Computed values

At the DFT (r2SCAN) level, CsRbGe2Cl6 (space group Pm) (+1.6% uniaxial strain along [100]) shows a calculated band gap of 4.1 eV.
At the PW91 level, monoclinic ordered Mg$_{0.5}$Zn$_{0.5}$O (space group Cm) (+3% uniaxial strain along [001]) shows a calculated band gap of 1.9 eV. Measurements on Mg0.5Zn0.5O (alloy, P63mc) find a band gap of 4.5 eV (film).
According to DFT-PBEsol, Pd5CoGe3 (space group Amm2) has a calculated band gap of 0.0 eV.
According to HSE06@PBE, monoclinic AlBN$_{4}$Y$_{2}$ (space group Cm) has a calculated band gap of 2.9 eV.
At the hybrid DFT (HSE06) level, ZrSnS4 (space group P2/m) (at 1.5 GPa) shows a calculated band gap of 0.3 eV.
According to DFT-PBE, trigonal AuGa$_{3}$In$_{2}$Sb$_{6}$ (space group P3m1) has a calculated band gap of 0.0 eV.
At the hybrid DFT (HSE06) level, tetragonal NbP (space group I4$_{1}$md) (+3% uniaxial strain along [001]) shows a calculated band gap of 0.0 eV. In experiments on unstrained NbP (I41md), the band gap is 0 eV (a metal, no gap).
At the optB86b-vdW level, YInAlN3 (space group P21) shows a calculated band gap of 2.1 eV.
At the hybrid DFT (HSE06) level, 2H-Si$_{0.5}$Ge$_{0.5}$ shows a calculated band gap of 1.0 eV. As measured, Si0.5Ge0.5 (alloy, amorphous) has an optical gap of 1.43 eV (film, hydrogenated a-Si,Ge:H, about 50 at.% Ge, magnetron sputtered, Tauc plot).
According to hybrid DFT (HSE06), a sheet of MoSeTe has a calculated band gap of 1.9 eV.
At the DFT-PBE level, cubic ordered Sn$_{0.125}$Si$_{0.375}$Ge$_{0.5}$ (space group P-43m) shows a calculated band gap of 0.3 eV.
At the PBEsol0 level, rhombohedral Mg$_{2}$O$_{6}$SiZr (space group R3) shows a calculated band gap of 7.1 eV.
According to LAK, rhombohedral Hg$_{2}$Li$_{4}$NiSn (space group R3m) (+0.8% uniaxial strain along [0001]) has a calculated band gap of 0.0 eV.
According to r2SCANh, trigonal HgSeTe$_{2}$Zn$_{2}$ (space group P3m1) (+4.5% biaxial strain in the (10-10) plane) has a calculated band gap of 0.6 eV.
According to PBE+D3(BJ), trigonal S$_{3}$Se$_{5}$SnW$_{3}$ (space group P3m1) has a calculated band gap of 0.0 eV.
At the DFT-PBEsol level, a sheet of SnCl2 shows a calculated band gap of 2.2 eV.
According to DFT (r2SCAN), tetragonal Si$_{5}$Ta$_{3}$ (space group P4/mmm) (on the lattice of Ta3Ge5) has a calculated band gap of 0.0 eV.
At the DFT (LDA) level, trigonal C$_{2}$K$_{2}$Pt (space group P-3m1) shows a calculated band gap of 0.8 eV.
According to GW (G0W0 from PBE), monoclinic ordered SnS$_{0.25}$Se$_{0.25}$Te$_{0.5}$ (space group Pm) has a calculated band gap of 1.0 eV.
According to hybrid DFT (HSE06), trigonal AlIn$_{4}$N$_{6}$Sc (space group P3m1) (at 20 GPa) has a calculated band gap of 2.1 eV.
At the HSE06@PBE level, monoclinic Ge$_{3}$Si$_{2}$Sn (space group Cc) shows a calculated band gap of 0.9 eV.
According to DFT-PBEsol, trigonal CoMgO$_{2}$ (space group P3m1) (remark: not the ground state) has a calculated band gap of 0.0 eV.
At the GW (G0W0 from PBE) level, rhombohedral B$_{2}$MgO$_{6}$Zr (space group R-3) shows a calculated band gap of 6.7 eV.
At the PBE+D3 level, monoclinic ordered InGa$_{0.5}$Al$_{0.5}$O$_{3}$ (space group Cm) shows a calculated band gap of 1.4 eV.